According to r2SCAN, monoclinic double perovskite Sr$_{2}$CaMoO$_{6}$ has a strongest infrared line of 551 cm-1, a strongest infrared line's intensity of 1510 km/mol, a total infrared intensity of 11453 km/mol and a highest polar longitudinal frequency of 732 cm-1.

At the r2SCAN level, ZrS$_{2}$ in #11 (temperature: 600 K) shows a frequency below which heat is carried (50%) of 72 cm-1 and a frequency below which heat is carried (90%) of 168 cm-1.

According to r2SCAN, ZnMn$_{3}$Cr$_{8}$S$_{16}$ in #160 has a rms displacement at 298 K (Zn, c) of 0.091 Å, a rms displacement at 298 K (Zn, perpendicular to c) of 0.090 Å, a rms displacement at 298 K (Mn, c) of 0.088 Å, a rms displacement at 298 K (Mn, perpendicular to c) of 0.088 Å, a rms displacement at 298 K (Cr, c) of 0.075 Å and a rms displacement at 298 K (Cr, perpendicular to c) of 0.075 Å.

According to r2SCAN, TbBi2O4Br in P4/mmm (at 300 K) has a frequency below which heat is carried (50%) of 57 cm-1 and a frequency below which heat is carried (90%) of 280 cm-1.

At the r2SCAN+rVV10 level, CsAg$_{5}$Te$_{3}$ in #136 shows a nearest neighbours (Ag–Te) of 2.77 Å and a nearest neighbours (Cs–Te) of 3.84 Å.

According to r2SCAN, Sr3ScRhO6 in R-3c has a mean linear thermal expansion at 300 K of 10.9 ppm/K, a mean linear thermal expansion from 300 to 1000 K of 12.2 ppm/K, a fully quasi harmonic thermal expansion at 300 K of 11.5 ppm/K, a mean Gruneisen parameter at 300 K of 1.59, a thermal pressure at 300 K of 3.9 MPa/K and a zero point swelling of 0.73 % of volume.

According to HSE06 + SOC, conduction electrons in BiMgO$_{2}$F in #99 has a Seebeck coefficient at 900 K (doping 1e+18 per cm³) of -536 μV/K, a Seebeck coefficient at 900 K (doping 1e+19 per cm³) of -339 μV/K and a Seebeck coefficient at 900 K (doping 1e+20 per cm³) of -153 μV/K.

At the r2SCAN level, PbTi3O7 in P21/m shows a mean electronic permittivity of 5.90, a mean static permittivity of 43.3, a mean polar phonon of 77 meV and a mean phonon of 45 meV.

According to PBEsol, Fe$_{6}$Si$_{2}$B in #189 has an electron phonon coupling lambda (carriers by spin, minority) of 0.68 and a transport electron phonon coupling (carriers by spin, minority) of 0.67.

At the r2SCAN level, SrAgAs in #189 (remark: may be too low, without LO-TO splitting) shows a highest phonon frequency of 179 cm-1.

According to r2SCAN+U, AgCoRhF$_{6}$ in #149 (temperature: 600 K) has a median speed (heat carriers along the best direction) of 1.4 km/s and a median lifetime (heat carriers along the best direction) of 1.9 ps.

According to HSE06 + SOC, Cu$_{3}$PSe$_{3}$S in #8 has a undoped conductivity over relaxation time (600 K) of 9.6e-05 ×10¹⁸ per Ω m s and a undoped conductivity over relaxation time (900 K) of 0.0074 ×10¹⁸ per Ω m s.

Experiment gives La2W3O12 (C2/c) a highest zone-centre phonon of 950 cm⁻¹ (alpha, modulated scheelite-type, powder, 300 K, Raman scattering). At the r2SCAN level, La$_{2}$W$_{3}$O$_{12}$ in #15 (remark: without LO-TO splitting) shows a top optical phonon of 960 cm⁻¹.

At the r2SCAN level, Y$_{3}$Sb$_{5}$O$_{12}$ in #217 shows a strongest infrared line of 442 cm-1, a strongest infrared line's intensity of 6834 km/mol, a total infrared intensity of 18458 km/mol and a highest polar longitudinal frequency of 702 cm-1.

At the r2SCAN level, TiW$_{3}$ in #123 shows a rms displacement along one axis at 0 K (Ti) of 0.038 Å and a rms displacement along one axis at 0 K (W) of 0.026 Å.

At the r2SCAN level, Sr$_{3}$PtO$_{6}$ in #148 (temperature: 600 K) shows a lattice thermal conductivity of 2.6 W/(m K), an isotopically pure lattice thermal conductivity of 2.6 W/(m K), a lattice thermal conductivity in 100 nm grains of 1.9 W/(m K), a lattice thermal diffusivity of 1.1 mm²/s, an isochoric heat capacity of 2.46 MJ/(m³ K) and a heat capacity weighted anharmonic linewidth percent of frequency of 4.6.